KMnCl3 in Pm-3m, under biaxial strain of -3% in the (111) plane | HSE06 | net magnetic moment 0.00 μB/atom
RhSeSO8 in Cm | r2SCAN+D3(BJ) | net magnetic moment 0.09 μB/atom
Ca2Ir4ZnPb3 in P-4m2 | PBEsol | density of states within about 0.2 eV of the Fermi level 0.534 states/eV per atom
Ti3Cu4 in I4/mmm | r²SCAN | volume 13.8 Å³/atom; vs experiment: volume = 13.86 Å³/atom (diffraction)
InAl2P2Bi in Imm2, in the unit cell of InAl2P2Sb | PBEsol | density of states within about 0.2 eV of the Fermi level 0.039 states/eV per atom
Fe2Co7Pd3 in Cm | HSE06 | net magnetic moment 1.73 μB/atom
Ba6Ni5O15 in R32 | r²SCAN | volume 13.9 Å³/atom
BaAu2 in P6/mmm, on the lattice of BaGe2 | PBEsol (remark: doubtful) | mean Fermi velocity 5.206 10⁵ m/s
C4H12Br6O4Ta2 in P-1 | HSE06+D3 | calculated band gap 3.60 eV
Hf3VC3N in R3m | r2SCAN+D3(BJ) | formation energy -1.21 eV/atom
H8N2ClF in F-43m, at 7.5 gigapascals | MS2 | volume 6.7 Å³/atom
ZrTaSi3C5 in Cm | r²SCAN | mean distance from the Zr site to its 4 nearest neighbours 2.192 Å